{"formula": "Cu₂PbO₂", "sg": "#15", "case": "-1.5% biaxial strain in the (001) plane", "lab value": "unstrained Cu2PbO2 (C2/c): volume = 15.08 Å³/atom (diffraction)", "xc": "PBE", "cell volume per atom [Å^3/atom]": 15}